Calculated properties

Formula & Space group & System & Functional & Volume [Å^3/atom] & measured \\
\hline
In3BiTe2 & I4/mmm & - & vdW-DF3-opt1 & 30 & - \\
Au3Ni4In2 & C2/m & +1% biaxial strain in the (001) plane & hybrid DFT (HSE06) & 15 & - \\
cubic LaTiO3 & Pm-3m & - & mBEEF & 12 & volume = 12.05 Å³/atom (diffraction) \\
K2UBr6 & Fm-3m & - & DFT-PBEsol & 35 & - \\
α-bismuth(III) selenide & - & +0.5% uniaxial strain along [11-20] & rev-vdW-DF2 & 29 & unstrained Bi2Se3 (R-3m): volume = 28.38 Å³/atom (diffraction) \\
C3H6N8 & P-1 & - & r2SCAN+D3(BJ) & 8 & volume = 8.57 Å³/atom (150 K, diffraction) \\
PbSn2Be2Te5 & I4mm & - & DFT (r2SCAN) & 29 & - \\
TiSn2NbS8 & P3m1 & - & DFT (LDA) & 20 & - \\